First-principles data

Sc2Ti3N4 [P-3m1], +2% biaxial strain in the (0001) plane / DFT (r2SCAN) / density of states within about 0.2 eV of the Fermi energy: 0.414 states/eV per atom / E_strain: 12.94 meV/atom / mean in-plane stress σ∥ (positive = tensile): 9.337 GPa
NiAs-type magnesium telluride, +4.5% biaxial strain in the (0001) plane / DFT (r2SCAN) / calculated minimum direct band gap: 1.604 eV [expt.: unstrained MgTe (F-43m): band gap 3.5 eV (quoted in the Experimental column of Table 1)]